According to r²SCAN, LaAl$_3$C$_3$ (P6$_3$/mmc) (under 9 GPa) has a theoretical VBM–CBM gap of 0.00 eV.
According to MACE-MPA-0 (machine-learned potential), PdSe$_2$ (palladium diselenide) (Pbca) (remark: doubtful: it includes the strain energy of another functional's geometry) has a formation energy from the elements of -0.28 eV/atom.
According to PBEsol, GaAlO$_3$ (R3c) (+3% axial strain in the [0001] direction) has an electron effective mass m* of 0.32 m₀.
According to PBE, LuAlSn (Imma) has a formation energy from the elements of -0.32 eV/atom.
According to PBE, NiSi (nickel monosilicide) (P2$_1$3) (with the lattice vectors of RuSi) has a K$_0$ of 30 GPa. Experiment gives unstrained NiSi (P213) a bulk modulus of 161 GPa (powder, diamond anvil cell XRD at room temperature).
According to PET-OMat-S (machine-learned potential), Ta$_2$Nb$_3$TiC$_6$ (Pm) has a lowest zone-centre optic mode frequency (negative when imaginary) of 102.0 cm^-1.
According to r²SCAN, hexagonal diamond elemental tin (remark: doubtful) has a density of states within about 0.2 eV of the Fermi energy of 0.021 states/eV per atom.
According to PBEsol, GeSi3O8 (C2) (-1.5% uniaxial strain along [010], other dimensions held) has a theoretical VBM–CBM gap of 4.78 eV.
According to PBEsol, Cu2Sb-type MnAlGe (P4/nmm) (-3% uniaxial strain along [001]) has a cell parameter a of 3.880 angstrom, a c of 5.654 angstrom, a volumetric mass density of 6.029 g/cc, an average distance from each atom to its closest neighbor of 2.472 angstrom, a shortest bond length from Al to its first coordination sphere of 2.470 angstrom and a longest Al bond length in the first coordination shell of 2.746 angstrom. As measured, unstrained MnAlGe (Cu2Sb type, P4/nmm) has a = 3.914, c = 5.933 Å. As measured, unstrained MnAlGe (tetragonal, P4/nmm) has a density of 5.65 g/cm³.
At the LAK level, Ti$_3$SiO$_8$ (P2/m) ((001) biaxial strain, ε = -3.6%) shows a theoretical minimum vertical band gap of 2.338 eV.
At the PBE level, Fe$_7$Ni (Im-3m) (-3% axial strain in the [110] direction) shows a magnetic moment of 2.22 μB per atom.
According to PBE0@PBE, HfSn$_2$GeO$_8$ (Pmmm) (+1.6% biaxial strain in (100), no Poisson relaxation) has a theoretical minimum vertical band gap of 3.456 eV.
At the PBE level, Fe2MnNiB4 (Pm, #6) shows a theoretical VBM–CBM gap of 0.00 eV.
According to PBEsol, wurtzite zinc monosulfide has a K$_0$ of 79 GPa. When it is measured, the bulk modulus is 76 GPa (single crystal).
According to PBE+D3(BJ), TiPtS$_4$ (P2/m) (under 3 GPa) has a cell parameter a of 5.197 angstrom, a b-axis lattice constant of 3.458 angstrom, a c of 5.711 angstrom, a volumetric mass density of 6.010 g/cc, an average distance from each atom to its closest neighbor of 2.399 angstrom and a shortest bond length from Ti to its first coordination sphere of 2.396 angstrom.
At the PBE level, MgZn3O4 (I-42m) (-1.5% biaxial strain in the (100) plane) shows a lowest zone-centre optic mode frequency (negative when imaginary) of 136.5 cm^-1.